formula; symmetry; case; theory; remark; result; observed
Al2 B1 C1 Zr6; R-3m; superlattice period 2 + 2; DFT-r2SCAN; doubtful: the average over energy may be far from the value at the Fermi level itself, and can even change the other way; density of states within about 0.4 eV of the Fermi level 0.457 states/eV per atom; -
Ir5 Ta3 Ti3 W1; Cmm2; superlattice period 1 + 1; r2SCAN+SOC; -; density of states within about 0.4 eV of the Fermi level 0.612 states/eV per atom; -
Ni6SiGe; Fm-3m; 1 + 1 superlattice; SCAN+rVV10; -; density of states within about 0.4 eV of the Fermi level 0.618 states/eV per atom; -
MnNbCo4; F-43m; 1 + 1 superlattice; AM05; -; "density of states within about 0.4 eV of the Fermi level 1.219 states/eV per atom; spin polarisation near the Fermi level -48.23 %; largest spin moment on one atom 3.301 μB"; -
Cu1 O1; P4_2/mmc; -; DFT-PBEsol; -; "density of states within about 0.4 eV of the Fermi level 0.567 states/eV per atom; shear modulus (Hill average) 24.18 GPa; Young's modulus (Hill average) 69.15 GPa; elastic constant C11 221.3 GPa; elastic constant C12 88.83 GPa; elastic constant C13 144.0 GPa"; Cu1 O1 (C2/c): shear modulus 47 GPa (polycrystal, measured elastic data extrapolated to full density), Young's modulus 125 GPa (polycrystal, measured elastic data extrapolated to full density)
Au3 In1 Pd1; P3m1; -; DFT-r2SCAN; -; density of states within about 0.4 eV of the Fermi level 0.328 states/eV per atom; -
Ir2 Li1 Si1; Fm-3m; -; DFT-PBEsol; -; "density of states within about 0.4 eV of the Fermi level 0.314 states/eV per atom; shear modulus (Hill average) 139.1 GPa; Young's modulus (Hill average) 352.7 GPa; elastic constant C11 466.4 GPa; elastic constant C12 146.1 GPa; elastic constant C44 126.6 GPa"; -
As1 Ba1 Co1 P1 Rh1; C222; superlattice period 2 + 2; DFT-PBEsol; -; density of states within about 0.4 eV of the Fermi level 0.750 states/eV per atom; -
C1 Cr1 Ga1 V1; P-3m1; -; DFT-r2SCAN; -; density of states within about 0.4 eV of the Fermi level 0.644 states/eV per atom; -
α-Ti; -; -; DFT-HSE06; -; density of states within about 0.4 eV of the Fermi level 0.670 states/eV per atom; -
ScTi3P2; I4mm; -; DFT (LDA); -; density of states within about 0.4 eV of the Fermi level 0.790 states/eV per atom; -
Ga1 Pd2 Sr2; Fdd2; -; DFT-PBEsol; -; density of states within about 0.4 eV of the Fermi level 0.486 states/eV per atom; -
Co1 Fe1 Ru4 Sc6; Pmma; superlattice period 2 + 2; HISS; -; "density of states within about 0.4 eV of the Fermi level 0.399 states/eV per atom; spin polarisation near the Fermi level -17.44 %; largest spin moment on one atom 3.034 μB"; -
S5 Se2 Sn2 Te1 Zr2; P3m1; superlattice period 4 + 4; BEEF-vdW; -; density of states within about 0.4 eV of the Fermi level 0.186 states/eV per atom; -
C1 Ni1; Cmcm; -; SCAN; -; density of states within about 0.4 eV of the Fermi level 0.509 states/eV per atom; -
inverse Heusler Fe2CoGa; -; -; DFT (LDA); -; "density of states within about 0.4 eV of the Fermi level 0.855 states/eV per atom; spin polarisation near the Fermi level -9.51 %; largest spin moment on one atom 2.490 μB"; -
Ag2 As1 P1 Sn1; P2/c; superlattice period 2 + 2; DFT (LDA); doubtful: the k-mesh, or the interpolation on it, may be too coarse; density of states within about 0.4 eV of the Fermi level 0.399 states/eV per atom; -
Ba2 Cu1 Pt1 Sb2; P-6m2; -; DFT (LDA); -; density of states within about 0.4 eV of the Fermi level 0.445 states/eV per atom; -
A15 Nb3Pt; Pm-3n; -; DFT (LDA); -; density of states within about 0.4 eV of the Fermi level 1.117 states/eV per atom; -
zinc blende CoN; -; -; DFT-r2SCAN; -; density of states within about 0.4 eV of the Fermi level 0.716 states/eV per atom; -
eta-AuSn4; Ccce; -; vdW-DF-cx; -; density of states within about 0.4 eV of the Fermi level 0.438 states/eV per atom; -
Cu1 Ni1; P-3m1; superlattice period 2 + 2; SOGGA; -; "density of states within about 0.4 eV of the Fermi level 1.122 states/eV per atom; spin polarisation near the Fermi level -37.13 %; largest spin moment on one atom 0.394 μB"; -
Ba1 Co1 La2; R3m; -; vdW-DF3-opt1; -; density of states within about 0.4 eV of the Fermi level 1.059 states/eV per atom; -
Fe1 Ga1 Ir1 Ti1; F-43m; -; DFT-PBEsol; -; density of states within about 0.4 eV of the Fermi level 0.342 states/eV per atom; -
Cd1 Fe3; Pm-3n; -; optPBE-vdW; -; "density of states within about 0.4 eV of the Fermi level 0.987 states/eV per atom; spin polarisation near the Fermi level -59.62 %; largest spin moment on one atom 2.499 μB; magnetocrystalline anisotropy (positive for an easy axis) 0.000 meV/atom; magnetocrystalline anisotropy per volume (positive for an easy axis) 0.000 MJ/m³; orbital moment of the most magnetic element 0.065 μB"; -
A15 Mo3Sn; Pm-3n; -; HSEsol; -; density of states within about 0.4 eV of the Fermi level 0.459 states/eV per atom; -
Gd2 Ni1 Zn3; Pmm2; -; DFT-r2SCAN; -; "density of states within about 0.4 eV of the Fermi level 0.680 states/eV per atom; spin polarisation near the Fermi level 8.50 %; largest spin moment on one atom 6.916 μB"; -
Hf4 S2 Se5 Te1; P3m1; -; HSE06+D3(BJ); -; density of states within about 0.4 eV of the Fermi level 0.124 states/eV per atom; -
Nb2CrIr; P4/mmm; -; LAK; -; density of states within about 0.4 eV of the Fermi level 0.667 states/eV per atom; -
C4 Fe2 La1 Y1; P1; superlattice period 1 + 1; DFT-HSE06; -; "density of states within about 0.4 eV of the Fermi level 0.224 states/eV per atom; spin polarisation near the Fermi level -20.88 %; largest spin moment on one atom 2.001 μB"; -
In1 S1 Sc2; P6_3/mmc; -; PBEsol+SOC; -; density of states within about 0.4 eV of the Fermi level 0.551 states/eV per atom; -
Al1 Ga1 Nb2 Zr2; P4mm; superlattice period 1 + 1; DFT (LDA); -; density of states within about 0.4 eV of the Fermi level 0.873 states/eV per atom; -